Computed values

Formula  Symmetry  System  measured  Theory  Average volume per atom [Å³/atom]
Ag2ZrSe3  C2/m  -  -  r2SCAN+rVV10  22.1
AgHgAuS2  P21  no spin  -  r2SCAN  22.0
Rb3AgO2  Ibam  -  Rb3AgO2 (P212121): volume 24.55 Å³/atom (diffraction)  r2SCAN+rVV10  23.2
Mn3ZnBi4  P63/mmc  -  -  r2SCAN+rVV10  23.4
Ba2CoSi2O7  P-421m  -  volume 14.85 Å³/atom (293 K, diffraction)  r2SCAN  15.3
ScWO4  C2/m  -  -  r2SCAN  11.5
BaSrTc2O6  Fm-3m  -  -  r2SCAN  12.8
GeO2  I-43m  -  GeO2 (P42/mnm): volume 9.21 Å³/atom (diffraction)  PBE  20.7
ZnO  F-43m  -  ZnO (P63mc): volume 11.90 Å³/atom (293 K, diffraction)  r2SCAN+rVV10  11.7
LaBiO2Cl2  Imma  -  -  r2SCANh  19.3
Ni3P4S2  P21/c  -  -  r2SCAN  15.8
Cr(SeO4)F  P4/n  -  -  r2SCAN+U  11.4
FeIn2GaO6  P-6m2  -  -  r2SCAN+U  11.7
ordered Ba0.5Ca0.5Cl2  C2/c  -  -  r2SCAN+rVV10  29.8
ScPd6Cu  Fm-3m  -  -  r2SCAN  15.0
YNi2Cu3  P6/mmm  -  -  r2SCAN  13.9